Calculated properties

With HSE06@PBE, we obtain for Sr2NBr in R-3m a calculated Eg of 2.82 eV.
With DFT (LDA), we obtain for a sheet of CrNbS4 a net spin moment of 0.00 μ_B/atom.
With DFT-PBEsol, we obtain for trigonal PbSiCO in P3m1 a calculated Eg of 0.00 eV.
Calculations on monoclinic Cu7InO4 in P2/m with DFT-PBE (remark: doubtful: the gap is so narrow that the bands may be inverted) yield an average electron effective mass of 0.20 m0.
With GW (G0W0 from LDA), we obtain for wurtzite gallium monophosphide in P63mc a calculated minimum direct energy gap of 2.089 eV. In experiments on GaP (P63mc), the band gap is 2.19 eV (nanostructure, film, 10 K, photoluminescence excitation).
Calculations on tetragonal Hg2Pt in P4/mmm (+3% uniaxial strain along [110]) with MS2 yield a calculated Eg of 0.00 eV.
Calculations on monoclinic TaScLi2S4 in P2/m (+1.5% uniaxial strain along [010]) with DFT-PBE yield a maximum distance from Li to its first-shell neighbors of 2.641 angstrom and an average transverse strain of -0.308 %.
Calculations on tetragonal NbZrO4 in P-4m2 with revPBE (remark: doubtful: the average over energy may be far from the value at the Fermi level itself, and can even change the other way) yield a mean density of states in a window of roughly ±0.2 eV centred on EF of 0.649 states/eV per atom.
Calculations on B19 PdTi (+1.5% uniaxial strain along [010]) with revPBE yield a mean density of states in a window of roughly ±0.2 eV centred on EF of 1.272 states/eV per atom and a Fermi-surface average of vF of 2.727 10⁵ m/s.
With DFT-r2SCAN, we obtain for cubic ZnHgPtGd in F-43m a net spin moment of 1.81 μ_B/atom.
Calculations on monoclinic RuNiBa3O6 in C2/c with PBE+U yield a formation energy of -2.30 eV atom⁻¹.
Calculations on rhombohedral Ge2HfN4 in R3m with DFT-PBE yield a calculated Eg of 0.83 eV.